Simulation summary

InAlPSb(11-20) surface (R3m, No. 160), 8.4 Å thick layer | PBEsol | electron affinity: 4.1 eV
Ti₃MnCo₄ (Im-3m, No. 229) | r2SCAN | density of states within about 0.4 eV of the Fermi level: 0.559 states/eV per atom | spin polarisation near the Fermi level: 69.66 % | largest spin moment on one atom: 3.486 μB | energy of mixing from TiCo and MnCo in the Pm-3m structure: -47.84 meV/atom
cadmium titanate (CdTiO₃) (Pmc2₁, No. 26) | PBEsol0 | calculated widest gap near the Fermi level: 4.676 eV | calculated gap between filled and empty levels: 4.676 eV; vs observed: CdTiO3 (Pnma): band gap = 2.8 eV (powder, diffuse reflectance)
Li₃CeSb₂(10-10) surface (P-3m1, No. 164), 11.8 Å thick layer | PBEsol | net magnetic moment: 0.2 μB/atom
NbCo₂Cu (Fm-3m, No. 225) | OFR2 | density of states within about 0.4 eV of the Fermi level: 0.570 states/eV per atom
TiAgIn(001) surface (C2/m, No. 12), 9.6 Å thick layer | WC (remark: doubtful: it includes the strain energy of another functional's geometry) | surface energy: 1.2 J/m2
SrRuSb₂(100) surface (P4/nmm, No. 129), 8.7 Å thick layer | PBEsol | work function: 3.8 eV
wurtz-stannite Cu₂CdSiS₄ | DD-RSH-CAM | calculated widest gap near the Fermi level: 2.990 eV | calculated gap between filled and empty levels: 2.990 eV; vs observed: band gap = 2.45 eV (orthorhombic)
W₃P (C2, No. 5), Te_P defect, 1 in every 8 substituted | SOGGA | substitution energy: 4.6 eV
SrMg6Zn4 (P-6m2) | HSE06 (remark: doubtful) | density of states within about 0.4 eV of the Fermi level: 0.315 states/eV per atom
TaRu₂Ge(100) surface (I4/mmm, No. 139), 10.3 Å thick layer | HSE06 | density of states within about 0.2 eV of the Fermi level: 0.530 states/eV per atom
Sc₅Si₂Sb (Fmmm, No. 69), Ta_Sc defect (4-fold site), 1 in every 20 substituted | HSE06 | density of states within about 0.4 eV of the Fermi level: 0.800 states/eV per atom